CaTlGaN₂ (Cm)
functional: DFT (PBEsol)
theoretical density: 7.720 g cm⁻³
average nearest-neighbour interatomic distance: 2.209 angstrom
a: 5.786 angstrom
lattice parameter b: 3.309 angstrom
c-axis length: 7.864 angstrom
β (conventional cell): 102.2 degrees

TaVN₂ (P3m1), pressure: 4.5 GPa
functional: LAK
density of states within about 0.2 eV of the Fermi energy: 0.269 states/eV per atom
average v_F: 3.205 10⁵ m/s

KFeZr2O6 (Amm2)
functional: DFT (PBEsol)
remark: not the ground state
theoretical density: 4.442 g cm⁻³
average nearest-neighbour interatomic distance: 2.066 angstrom
a: 8.151 angstrom
lattice parameter b: 5.674 angstrom
c-axis length: 6.035 angstrom
average distance from the Fe site to its first coordination shell: 1.834 angstrom

LiGa (Fd3̄m)
functional: PET-OMat-S (machine-learned potential)
volume: 15.1 Å³ per atom
experiment: volume = 14.54 Å³/atom (diffraction)

NbAl₅ (P6₃22)
functional: PET-MAD-S 1.6 (machine-learned potential)
polycrystalline shear modulus in the Voigt-Reuss-Hill approximation: 49.99 GPa
VRH-averaged elastic modulus E: 129.9 GPa
C11: 152.5 GPa
C12: 88.02 GPa
C13: 67.54 GPa
C33: 225.9 GPa

LaPtSn (F4̄3m), same cell size and shape as ThPtSn
functional: DFT (PBEsol)
computed band-gap energy: 0.00 eV

Pt₃NiAl₄ (R3), -0.5% (0001) biaxial strain
functional: DFT-LDA
volume: 13.6 Å³ per atom

HfMo (Pm3̄m), same cell size and shape as TiMo
functional: DFT (r2SCAN)
remark: without LO-TO splitting
top zone-centre optical mode: 221 1/cm

ordered AlTe₀.₂₅Se₀.₂₅S₀.₅ (P3m1)
functional: PBE+D3(BJ)
C13: 9.58 GPa
C33: 35.38 GPa
C44: 9.48 GPa
Poisson's ratio (Voigt–Reuss–Hill average): 0.241

Mg₂CdZn₃O₆ (Pmmm), -0.8% (001) biaxial strain
functional: DFT (r2SCAN)
a: 3.030 angstrom
lattice parameter b: 4.351 angstrom
c-axis length: 9.266 angstrom
theoretical density: 6.160 g cm⁻³
average nearest-neighbour interatomic distance: 2.110 angstrom
shortest bond length from O to its first coordination sphere: 2.075 angstrom

CdZnS2 (Cm), +1% uniaxial strain along [001]
functional: DFT-LDA
computed band-gap energy: 1.53 eV

Sr₂HfSnO₆ (Fm3̄m), pressure: 3 GPa
functional: DFT-LDA
computed direct gap E_g,dir: 4.429 eV

ordered Ga₀.₆₂₅Al₀.₃₇₅Se (P3m1)
functional: MACE-MPA-0+D3(BJ) (machine-learned potential)
formation energy per atom: -0.64 eV atom⁻¹

Pb₂HgS₃ (P3̄m1)
functional: DFT (PBE)
volume: 25.1 Å³ per atom

Sc₅Sn₃ (P6₃/mcm)
functional: DFT (PBE)
volume: 23.6 Å³ per atom
experiment: volume = 22.85 Å³/atom (diffraction)

NaYF4 (R-3m)
functional: PET-MAD-S 1.6 (machine-learned potential)
remark: without LO-TO splitting
top zone-centre optical mode: 456 1/cm

ZrSiS (zirconium silicon sulfide) (P4/nmm), +0.8% uniaxial strain parallel to [100]
functional: PET-MAD-S 1.6 (machine-learned potential)
lowest ω_opt(Γ) (< 0 if imaginary): 131.5 1/cm

YInO₃ (yttrium indate) (R3c)
functional: DFT (PBEsol)
bulk modulus: 150 GPa

TiF2Cl2 (Cmmm), +1% biaxial strain in the (010) plane
functional: r2SCAN+D3(BJ)
a: 3.924 angstrom
lattice parameter b: 14.86 angstrom
c-axis length: 3.920 angstrom
theoretical density: 2.277 g cm⁻³
average nearest-neighbour interatomic distance: 2.066 angstrom
shortest bond length from Ti to its first coordination sphere: 1.960 angstrom

cubic caesium lead fluoride (Pm3̄m)
functional: DFT-LDA
volume: 21.0 Å³ per atom
experiment: volume = 22.12 Å³/atom (diffraction)

L12 Ni₃Fe (Pm3̄m)
functional: EAM (force field)
bulk modulus: 159 GPa

ordered WGe₀.₅Si₁.₅ (Amm2), -0.75% (001) biaxial strain
functional: DFT (PBE)
remark: doubtful
density of states within about 0.2 eV of the Fermi energy: 0.120 states/eV per atom

In4Ga4SSe7 (Pm), -1.2% uniaxial strain along [010]
functional: HSE06@PBE
computed direct gap E_g,dir: 1.309 eV

ordered W₀.₅Mo₀.₅Se₁.₅Te₀.₅ (P3m1), -2.4% axial strain along [0001] at fixed cross-section
functional: DFT-LDA
computed band-gap energy: 0.49 eV

ScSbTe₃, isolated sheet
functional: rev-vdW-DF2
electron affinity: 4.48 eV

PtS₂ (platinum disulphide) (P3̄m1)
functional: PET-OMat-S+D3(BJ) (machine-learned potential)
remark: without LO-TO splitting
top zone-centre optical mode: 340 1/cm
experiment: PtS2 (P-3m1): highest zone-centre phonon = 343 cm⁻¹ (film, Raman)

TiWCo4 (F-43m)
functional: MACE-MPA-0 (machine-learned potential)
lowest ω_opt(Γ) (< 0 if imaginary): 48.42 1/cm

ordered GaTe₀.₅Se₀.₅ (P3̄m1), -3.6% uniaxial strain parallel to [0001]
functional: PBE+D3(BJ)
elastic strain energy: 5.022 meV per atom
uniaxial stress (tension positive): -1.644 GPa

Mo₃CrN₄ (P3̄m1), -1.6% uniaxial strain parallel to [11̄00]
functional: DFT (PBEsol)
average transverse strain: 0.389 %

YInN₂ (P4/mmm)
functional: DFT (PBEsol)
volume: 13.6 Å³ per atom

CsCl-type YCu, same cell size and shape as YZn
functional: LDA (VWN)
computed band-gap energy: 0.00 eV
experiment: unstrained YCu (B2 (CsCl type), Pm-3m): band gap = 0 eV (a metal, no gap)

PtCuSn₂ (P3̄m1), +2% (0001) biaxial strain
functional: DFT-LDA
volume: 19.0 Å³ per atom